{"formula": "orthorhombic germanium(II) sulfide", "case": "free-standing 2D crystal, 3L", "experimental value": "GeS (Pnma): electron affinity = 4.11 eV (photoemission ionisation energy minus band gap)", "xc": "rev-vdW-DF2", "electron affinity [eV]": 3.78}
{"formula": "alpha-gallia(0001) slab", "case": "thickness t = 4.5 Å", "experimental value": "Ga2O3 (β): electron affinity = 4 eV (bulk)", "xc": "DFT-PBE", "electron affinity [eV]": 3.92}
{"formula": "wurtzite GaN", "sg": "P63mc", "case": "(10-10) surface, 8.3 Å film", "experimental value": "electron affinity = 4.06 eV ((10-10) face, scanning tunnelling spectroscopy in vacuum)", "xc": "HSE06@PBE", "electron affinity [eV]": 3.69}
{"formula": "rhombohedral InAlP2(11-20) slab", "sg": "R3m", "case": "thickness t = 4.0 Å", "xc": "DFT-PBE", "electron affinity [eV]": 3.50}
{"formula": "cubic magnesia(110) slab", "sg": "Fm-3m", "case": "thickness t = 10.5 Å", "experimental value": "MgO (Fm-3m): electron affinity = 1 eV", "xc": "DFT-PBE", "electron affinity [eV]": 2.60}
{"formula": "rhombohedral MoSeTe", "sg": "R3m", "case": "free-standing 2D crystal, 2L", "xc": "PBE+D3(BJ)", "remark": "doubtful", "electron affinity [eV]": 4.60}
{"formula": "trigonal Zn2SeS(11-20) slab", "sg": "P3m1", "case": "thickness t = 9.7 Å", "xc": "DFT-PBEsol", "electron affinity [eV]": 3.66}
{"formula": "tetragonal CsTlClI(110) slab", "sg": "P4mm", "case": "thickness t = 13.7 Å", "xc": "DFT-r2SCAN", "electron affinity [eV]": 1.73}
{"formula": "orthorhombic GaAlO3(100) slab", "sg": "Pmn21", "case": "thickness t = 9.2 Å", "xc": "HSEsol", "remark": "doubtful: the cells may differ in a second way, such as a distortion that only some of them made, so their differences needn't come from the stated change", "electron affinity [eV]": 3.92}
{"formula": "Ga4SeS3", "sg": "Cm", "case": "sheet, 1 layer", "xc": "r2SCAN+D3(BJ)", "remark": "doubtful", "electron affinity [eV]": 3.56}
{"formula": "monoclinic Ge2SSe", "sg": "Pm", "case": "free-standing 2D crystal, 1-layer", "xc": "rev-vdW-DF2", "electron affinity [eV]": 3.49}
{"formula": "tetragonal MgPb3O4", "sg": "I4mm", "case": "free-standing 2D crystal, 2L", "xc": "HSE06@PBE", "remark": "doubtful", "electron affinity [eV]": 1.67}
{"formula": "zinc-blende ZnS", "sg": "F-43m", "case": "(110) surface, 5.7 Å film", "experimental value": "electron affinity = 3.8 eV ((110) face, photoemission ionisation energy minus band gap)", "xc": "DFT (LDA)", "electron affinity [eV]": 3.91}
{"formula": "trigonal Ge3Sn(11-20) slab", "sg": "P3m1", "case": "4.2 Å film with H-terminated surfaces", "xc": "DFT-PBEsol", "electron affinity [eV]": 2.87}
{"formula": "trigonal GaAlInP3(11-20) slab", "sg": "P3m1", "case": "thickness t = 7.9 Å", "xc": "DFT-PBEsol", "electron affinity [eV]": 4.20}
{"formula": "baddeleyite (zirconium oxide)", "case": "(001) surface, thickness t = 5.2 Å", "experimental value": "ZrO2 (phase not stated): electron affinity = 2.4 eV", "xc": "HSE06@PBE", "electron affinity [eV]": 2.46}
{"formula": "Ga6Te5S", "case": "free-standing 2D crystal", "xc": "PBE+D3", "remark": "doubtful", "electron affinity [eV]": 3.95}
{"formula": "monoclinic BiSbTe3", "sg": "C2/m", "case": "free-standing 2D crystal, 2L", "xc": "HSE03", "electron affinity [eV]": 4.35}
{"formula": "monoclinic Mo2S3Te", "sg": "Cm", "case": "free-standing 2D crystal, 1-layer", "xc": "DFT (LDA)", "electron affinity [eV]": 4.20}
{"formula": "wurtzite cadmium(II) sulfide(11-20) slab", "case": "thickness t = 6.3 Å", "experimental value": "CdS (P63mc): electron affinity = 4.5 eV", "xc": "DFT-PBEsol", "electron affinity [eV]": 3.97}
{"formula": "orthorhombic PdSeS(100) slab", "sg": "Pca21", "case": "thickness t = 5.8 Å", "xc": "DFT-PBE", "electron affinity [eV]": 4.59}
{"formula": "2H-tin(IV) sulfide", "case": "free-standing 2D crystal, 3L", "experimental value": "SnS2 (P-3m1): electron affinity = 4.16 eV (single crystal, 300 K, slight surface contamination, possible band bending, XPS and IPES)", "xc": "PBE+D3(BJ)", "electron affinity [eV]": 5.24}
{"formula": "1T-HfSe2", "sg": "P-3m1", "case": "sheet, 1 layer", "xc": "DFT-HSE06", "electron affinity [eV]": 4.79}
{"formula": "trigonal In2CS(11-20) slab", "sg": "P3m1", "case": "thickness t = 3.8 Å", "xc": "DFT-PBE", "electron affinity [eV]": 3.80}
{"formula": "orthorhombic Ga2AlAsSb2(100) slab", "sg": "Imm2", "case": "thickness t = 6.4 Å", "xc": "SCAN", "electron affinity [eV]": 4.72}
{"formula": "3R-tungsten disulphide", "case": "free-standing 2D crystal, 1-layer", "xc": "r2SCAN+rVV10", "electron affinity [eV]": 3.82}
{"formula": "In2SeS", "sg": "R3m", "case": "sheet, 2 layers", "xc": "DFT (LDA)", "remark": "doubtful", "electron affinity [eV]": 4.66}
{"formula": "titania(B)", "sg": "C2/m", "case": "(100) surface, thickness t = 11.6 Å", "experimental value": "TiO2 (phase not stated): electron affinity = 4.1 eV (from conduction band minimum versus vacuum)", "xc": "LAK", "remark": "doubtful: the cell's symmetry or starting geometry may have kept it from a lower structure", "electron affinity [eV]": 4.15}
{"formula": "Hf2ZrS3Se3", "case": "free-standing 2D crystal", "xc": "DFT-PBE", "electron affinity [eV]": 5.10}
{"formula": "beta-BaZn2As2(101) slab", "sg": "I4/mmm", "case": "thickness t = 11.7 Å", "xc": "DFT-r2SCAN", "electron affinity [eV]": 3.93}
{"formula": "SrTiNi2Sb2", "sg": "R3m", "case": "(11-20) surface, 4.3 Å film", "xc": "DFT (LDA)", "electron affinity [eV]": 3.15}
{"formula": "rock-salt MgSe", "sg": "Fm-3m", "case": "(001) surface, 10.9 Å film", "xc": "DFT-PBEsol", "electron affinity [eV]": 3.39}